Computed values

When AgLaNCl in R3m, No. 160 (+3% biaxial strain in the (0001) plane) is calculated with DFT (PBEsol), the length of lattice vector a is 3.944 Å, the length of lattice vector c is 18.05 Å, the density is 6.069 g/cm³, the mean nearest-neighbour distance is 2.616 Å, the shortest Cl–neighbor distance in the first coordination shell is 3.015 Å and the d_max from Cl to its first coordination shell is 3.027 Å.
We ran r2SCAN meta-GGA on BaCdOS in Cmcm, No. 63 (on the lattice of BaZnOS) and found that its lowest optical-branch frequency at the BZ center (negative for an imaginary mode) is -64.81 1/cm, its mean electronic dielectric constant ε∞ is 5.153 and its polarization-averaged long-wavelength refractive index is 2.270.
When NaO2 in P42/mnm, No. 136 is calculated with rSCAN, the D(E) averaged from about 0.2 eV below to about 0.2 eV above EF is 1.445 states/eV per atom.
We ran DFT (PBEsol) on Sr2HfTiO6 in Amm2 (-1% biaxial strain in the (001) plane) and found that its mean atomic volume is 12.8 Å³/atom.
We ran r2SCAN meta-GGA on Al2PSb in R-3m, No. 166 and found that its heat of formation is -0.15 eV/atom.
We ran TPSS on MnTe in Fm-3m, No. 225 (spins alternating (001) planes) (remark: doubtful: it includes the strain energy of another functional's geometry) and found that its energy relative to the FM-initialized state is -29.30 meV per Mn atom.
We ran PW91 on HfN in P63/mmc, No. 194 (+1% biaxial strain in the (0001) plane, other dimensions held) and found that its DOS at the Fermi level is 0.274 states/eV per atom.
When YIn2AlO6 in R3, No. 146 is calculated with DFT (PBEsol), the elastic constant C33 is 195.8 GPa, the elastic constant C44 is 70.33 GPa, the isotropic Poisson ratio (VRH) is 0.306, the longitudinal sound speed in the polycrystalline material is 6.452 km s⁻¹, the transverse sound velocity vt of the polycrystalline aggregate is 3.413 km s⁻¹ and the Debye temperature derived from elastic moduli is 499.4 K.
We ran rev-vdW-DF2 on CuFeSeTe in Pmm2 (+1.6% biaxial strain in the (001) plane) and found that its length of lattice vector a is 3.945 Å, its b-axis lattice constant is 3.947 Å, its length of lattice vector c is 5.625 Å, its density is 6.179 g/cm³, its mean nearest-neighbour distance is 2.466 Å and its shortest Se–neighbor distance in the first coordination shell is 2.422 Å.
When TiCu (P4/nmm) is measured, the volume is 14.22 Å³/atom (diffraction). We ran SevenNet-l3i5 (machine-learned potential) on gamma-TiCu and found that its mean atomic volume is 14.4 Å³/atom.
When Ga4AlAs5 in Imm2 (-2.25% uniaxial strain along [100], other dimensions held) is calculated with PBE+D3, the effective mass of electrons is 0.05 m_e.
When Ruddlesden-Popper Sr2ZrO4 in I4/mmm (+0.8% biaxial strain in the (001) plane) is calculated with r2SCAN meta-GGA, the length of lattice vector a is 4.156 Å, the length of lattice vector c is 12.72 Å, the density is 4.996 g/cm³, the mean nearest-neighbour distance is 2.175 Å, the shortest Zr–neighbor distance in the first coordination shell is 2.078 Å and the d_max from Zr to its first coordination shell is 2.102 Å.
We ran r2SCAN meta-GGA on InMgBiH6 in P3m1, No. 156 and found that its heat of formation is 0.28 eV/atom.
We ran MS2 on B2 ZrRu in Pm-3m (at 10 GPa) and found that its D(E) averaged from about 0.2 eV below to about 0.2 eV above EF is 0.274 states/eV per atom and its mean Fermi velocity ⟨vF⟩ is 7.451 10⁵ m/s.
When ZrTiO4 in Cmmm (+0.5% biaxial strain in the (001) plane) is calculated with DFT (PBEsol), the mean atomic volume is 11.6 Å³/atom.
We ran DFT (PBEsol) on Zr2Nb2WC5 in R-3m, No. 166 and found that its D(E) averaged from about 0.2 eV below to about 0.2 eV above EF is 0.309 states/eV per atom.